Formula; Space group; Case; lab value; Functional; Remark; Mean atomic volume [A^3/atom]
Ba1 Bi1 S3; Pm-3m; -; -; WC; -; 28.1
AuCu; Pm-3m; -; AuCu (P4/mmm): volume = 14.39 Å³/atom (diffraction); CHGNet 0.3.0 (machine-learned potential); -; 14.9
Mg4TiSnO8; P-1; -; -; rigid-ion Morse (force field); -; 12.3
Hf1 Pd1 S6 Zr1; P1; +2% isotropic strain within the (010) plane; -; r2SCAN+D3(BJ); -; 20.3
ordered Ta0.5Nb0.5W3; Cmmm; -; -; PBEsol; doubtful: it relaxed to a cell whose proportions differ from the given one's by over 8%; 16.1
Ta5 W2; C2/m; -; -; PBEsol; -; 17.0
Co1 Fe3 Ni8; Cmmm; +1.5% isotropic strain within the (001) plane; -; MEAM (force field); -; 11.4
Li3 Nb1 S2 Se2; Cc; -; -; HSE06; -; 29.4
Au4 Eu2 Ga1 Ge3; P-4m2; -; -; r2SCAN; -; 20.7
Ba2 Rh2 Zn1; R-3m; -; -; PET-OMat-S (machine-learned potential); -; 34.6
C8H20AuF6N4P; C2/m; at 4 GPa; C8H20AuF6N4P (C2/m) at ambient pressure: volume = 9.40 Å³/atom (90 K, diffraction); rVV10; -; 7.9
H3 K1 Pt1; P63/mmc; -; -; rVV10; -; 14.8